PBE+D3(BJ) predicts that trigonal S6Se2TiW3 in P3m1, No. 156 has a crystal density of 7.242 g/cm^3, an average nearest-neighbor distance ⟨dNN⟩ of 2.431 angstrom, a cell parameter a of 3.217 angstrom, a c of 24.29 angstrom and a Ti-site bond length averaged over the 6 nearest neighbours of 2.403 angstrom.
PBEsol predicts that orthorhombic Ag3K3P2 in Pmmm, No. 47 has a crystal density of 2.841 g/cm^3, an average nearest-neighbor distance ⟨dNN⟩ of 2.751 angstrom, a cell parameter a of 4.328 angstrom, a b-axis lattice constant of 5.466 angstrom, a c of 12.42 angstrom and an average first-shell bond length around the K site of 3.419 angstrom.
r²SCAN predicts that trigonal CdHgSe3Sn in P3m1, No. 156 has a crystal density of 5.793 g/cm^3, an average nearest-neighbor distance ⟨dNN⟩ of 2.700 angstrom, a cell parameter a of 4.347 angstrom, a c of 11.71 angstrom and a Sn-site bond length averaged over the 4 nearest neighbours of 2.941 angstrom.
PBE+D3(BJ) gives Sb2Se3 in Pnma a crystal density of 6.057 g/cm^3, an average nearest-neighbor distance ⟨dNN⟩ of 2.692 angstrom, a cell parameter a of 11.68 angstrom, a b-axis lattice constant of 3.989 angstrom, a c of 11.31 angstrom and an average first-shell bond length around the Se site of 2.882 angstrom. As measured, it has a density of 5.81 g/cm³ (orthorhombic) and a = 11.781, b = 3.977, c = 11.631 Å (powder X-ray diffraction, on the paper's own axes).
PBEsol predicts that rhombohedral AlBiFe2O6 in R3, No. 146 has a crystal density of 7.000 g/cm^3, an average nearest-neighbor distance ⟨dNN⟩ of 1.945 angstrom, a cell parameter a of 5.106 angstrom, a c of 13.98 angstrom and an Al-site bond length averaged over the 6 nearest neighbours of 1.934 angstrom.
LDA gives L10 PdPt a crystal density of 17.28 g/cm^3 and an average nearest-neighbor distance ⟨dNN⟩ of 2.735 angstrom.
PBE predicts that HfNb2CN2 in I4mm has a crystal density of 9.870 g/cm^3, an average nearest-neighbor distance ⟨dNN⟩ of 2.201 angstrom, a cell parameter a of 3.158 angstrom, a c of 13.64 angstrom and a Nb-site bond length averaged over the 6 nearest neighbours of 2.257 angstrom.
PBE+D3(BJ) gives tetragonal F2Na4Se2Sr in P4/mmm, No. 123 a crystal density of 2.575 g/cm^3, an average nearest-neighbor distance ⟨dNN⟩ of 2.514 angstrom, a cell parameter a of 4.354 angstrom, a c of 12.77 angstrom and an average first-shell bond length around the Se site of 2.891 angstrom.
PBEsol predicts that orthorhombic AuInO in Cmme, No. 67 has a crystal density of 9.262 g/cm^3, an average nearest-neighbor distance ⟨dNN⟩ of 2.120 angstrom, a cell parameter a of 6.191 angstrom, a b-axis lattice constant of 8.491 angstrom, a c of 4.471 angstrom and an Au-site bond length averaged over the 2 nearest neighbours of 2.020 angstrom.
PBEsol gives orthorhombic ordered Ba0.5Sr0.5Ti0.5Zr0.5O3 in Pmmm, No. 47 a crystal density of 5.773 g/cm^3, an average nearest-neighbor distance ⟨dNN⟩ of 2.156 angstrom, a cell parameter a of 4.067 angstrom, a b-axis lattice constant of 5.702 angstrom, a c of 5.707 angstrom and a Ti-site bond length averaged over the 6 nearest neighbours of 1.979 angstrom.
PBEsol predicts that Nb2NPO in P2/m has a crystal density of 4.733 g/cm^3, an average nearest-neighbor distance ⟨dNN⟩ of 2.162 angstrom, a cell parameter a of 5.368 angstrom, a b-axis lattice constant of 2.821 angstrom, a c of 6.282 angstrom and a ∠(a, c) of the conventional cell of 114.5 degrees.
PBEsol gives tetragonal HfNbO6Pb2 in P4/mmm, No. 123 a crystal density of 9.601 g/cm^3, an average nearest-neighbor distance ⟨dNN⟩ of 2.194 angstrom, a cell parameter a of 4.071 angstrom, a c of 8.158 angstrom and a Nb-site bond length averaged over the 6 nearest neighbours of 2.026 angstrom.
LDA gives trigonal CdCuO2 in P3m1, No. 156 a crystal density of 6.706 g/cm^3, an average nearest-neighbor distance ⟨dNN⟩ of 1.978 angstrom, a cell parameter a of 3.269 angstrom and a c of 5.565 angstrom.
PBE gives hexagonal Ba6N2SiTe in P-6m2, No. 187 a crystal density of 5.054 g/cm^3, an average nearest-neighbor distance ⟨dNN⟩ of 2.902 angstrom, a cell parameter a of 7.566 angstrom, a c of 6.678 angstrom and a Si-site bond length averaged over the 12 nearest neighbours of 3.901 angstrom.
PBE gives monoclinic O2Sn in Cc, No. 9 a crystal density of 3.600 g/cm^3, an average nearest-neighbor distance ⟨dNN⟩ of 1.963 angstrom, a cell parameter a of 5.741 angstrom, a b-axis lattice constant of 10.11 angstrom, a c of 9.584 angstrom and a ∠(a, c) of the conventional cell of 90.49 degrees. Measurements on O2Sn (cassiterite, P42/mnm) find a density of 6.9 g/cm³ (average for mineral).
PBE+D3(BJ) gives hexagonal AuGaS2 in P-6m2, No. 187 a crystal density of 5.934 g/cm^3, an average nearest-neighbor distance ⟨dNN⟩ of 2.357 angstrom, a cell parameter a of 3.820 angstrom, a c of 14.65 angstrom and an Au-site bond length averaged over the 4 nearest neighbours of 2.456 angstrom.
PBE gives MgIn2SiO6 in P-6m2 a crystal density of 5.315 g/cm^3, an average nearest-neighbor distance ⟨dNN⟩ of 1.925 angstrom, a cell parameter a of 3.413 angstrom, a c of 11.71 angstrom and a Si-site bond length averaged over the 5 nearest neighbours of 1.846 angstrom.
PBEsol gives tetragonal Co2IrTa in P4/mmm, No. 123 a crystal density of 16.07 g/cm^3, an average nearest-neighbor distance ⟨dNN⟩ of 2.612 angstrom, a cell parameter a of 3.720 angstrom, a c of 3.668 angstrom and an Ir-site bond length averaged over the 12 nearest neighbours of 2.618 angstrom.
PBEsol predicts that MnCoF4 in Cmmm has a crystal density of 4.365 g/cm^3, an average nearest-neighbor distance ⟨dNN⟩ of 2.029 angstrom, a cell parameter a of 6.707 angstrom, a b-axis lattice constant of 6.708 angstrom, a c of 3.211 angstrom and a Co-site bond length averaged over the 6 nearest neighbours of 2.038 angstrom.
PBEsol predicts that cubic V in Im-3m, No. 229 has a crystal density of 6.527 g/cm^3, an average nearest-neighbor distance ⟨dNN⟩ of 2.563 angstrom, a cell parameter a of 2.959 angstrom and a V-site bond length averaged over the 8 nearest neighbours of 2.563 angstrom. When V (Im-3m) is measured, the density is 6100 kg/m³, or 6.1 g/cm³ (at STP) and a = 3.03 Å (bcc).
PBE+D3(BJ) predicts that hexagonal NbS2 in P63/mmc, No. 194 has a crystal density of 4.805 g/cm^3, an average nearest-neighbor distance ⟨dNN⟩ of 2.464 angstrom, a cell parameter a of 3.300 angstrom, a c of 11.51 angstrom and a S-site bond length averaged over the 3 nearest neighbours of 2.464 angstrom. As measured, it has a density of 4.41 g/cm³ (hexagonal) and a = 3.31 Å (2H).
PBEsol predicts that orthorhombic Cd2MgO3 in Cmc21, No. 36 has a crystal density of 5.898 g/cm^3, an average nearest-neighbor distance ⟨dNN⟩ of 2.109 angstrom, a cell parameter a of 3.638 angstrom, a b-axis lattice constant of 19.61 angstrom, a c of 4.689 angstrom and a Cd-site bond length averaged over the 4 nearest neighbours of 2.253 angstrom.
r²SCAN gives rock salt SSc (-1% biaxial strain in the (001) plane) a crystal density of 3.664 g/cm^3, an average nearest-neighbor distance ⟨dNN⟩ of 2.583 angstrom, a shortest S–neighbor distance in the first coordination shell of 2.583 angstrom, a longest S bond length in the first coordination shell of 2.616 angstrom and a strain along the (001) plane normal of 0.286 %. Experimentally, unstrained SSc (Fm-3m) has a density of 3.59 g/cm³ (pycnometry).
PBEsol gives orthorhombic Al8CuIr2Ru in Cmmm, No. 65 a crystal density of 6.359 g/cm^3, an average nearest-neighbor distance ⟨dNN⟩ of 2.522 angstrom, a cell parameter a of 5.562 angstrom, a b-axis lattice constant of 8.480 angstrom, a c of 8.470 angstrom and a Ru-site bond length averaged over the 10 nearest neighbours of 2.573 angstrom.